Formation energy: theory against experiment

### K2PdBr4 (P4/mmm)
| source | value | notes |
|---|---|---|
| DFT-PBEsol | -1.286 eV/atom | calculated |
| DFT-PBE | -1.266 eV/atom | calculated |
| DFT-r2SCAN | -1.452 eV/atom | calculated |
| lab | -908.8 kJ/mol, or -1.346 eV/atom | formation enthalpy |
| lab | -938.1 kJ/mol, or -1.389 eV/atom | formation enthalpy, 298.15 K, National Bureau of Standards selected thermochemical value |

### iodargyrite (AgI)
| source | value | notes |
|---|---|---|
| DFT-r2SCAN | -0.308 eV/atom | calculated |
| DFT (LDA) | -0.15 eV/atom | calculated |
| DFT-PBE | -0.369 eV/atom | calculated |
| lab | -62 kJ/mol, or -0.321 eV/atom | formation enthalpy, hexagonal, 298 K |
| lab | -62 kJ/mol, or -0.32 eV per atom | formation enthalpy, at 298 K, from a thermochemical table |

### NiO (R-3m)
| source | value | notes |
|---|---|---|
| DFT-HSE06 | -1.486 eV/atom | calculated |
| DFT-r2SCAN | -1.204 eV/atom | calculated |
| DFT-PBEsol | -0.689 eV/atom | calculated |
| lab | -239.7 kJ/mol, or -1.242 eV/atom | formation enthalpy, powder, 298 K, experimental value from Kubaschewski's thermochemical tables |

### YNiAl4 (Cmcm)
| source | value | notes |
|---|---|---|
| DFT-PBE | -0.557 eV/atom | calculated |
| the RPA on formation and cohesion (on PBEsol's orbitals) | -0.57 eV/atom | calculated |
| DFT-r2SCAN | -0.582 eV/atom | calculated |
| lab | -327 kJ/mol, or -0.5649 eV/atom | formation enthalpy, high-temperature direct synthesis calorimetry |

### HfI4 (C2/c)
| source | value | notes |
|---|---|---|
| r2SCAN+rVV10 | -1.024 eV/atom | calculated |
| lab | -493.7 kJ/mol, or -1.023 eV/atom | formation enthalpy, 298.15 K |

### triclinic La2W2O9
| source | value | notes |
|---|---|---|
| DFT-r2SCAN | -3.032 eV/atom | calculated |
| r2SCAN+rVV10 | -3.076 eV/atom | calculated |
| DFT-HSE06 | -2.839 eV/atom | calculated |
| lab | -3707 kJ/mol, or -2.955 eV/atom | formation enthalpy |

### α-Li3BN2
| source | value | notes |
|---|---|---|
| DFT-HSE06 | -0.865 eV/atom | calculated |
| DFT-PBE | -0.836 eV/atom | calculated |
| DFT-r2SCAN | -0.957 eV/atom | calculated |
| lab | -534 kJ/mol, or -0.923 eV per atom | formation enthalpy, give or take 0.029 |
| lab | -534.5 kJ/mol, or -0.9233 eV/atom | formation enthalpy, high-temperature oxide melt drop solution calorimetry |

### rutile ZnF2 (P42/mnm)
| source | value | notes |
|---|---|---|
| DFT (LDA) | -2.615 eV/atom | calculated |
| DFT-PBE | -2.293 eV/atom | calculated |
| DFT-HSE06 | -2.499 eV/atom | calculated |
| lab | -764.4 kJ/mol, or -2.641 eV/atom | formation enthalpy, 298 K, fluorine bomb calorimetry |
| lab | -764 kJ/mol, or -2.64 eV/atom | formation enthalpy, 298 K, thermochemical tables |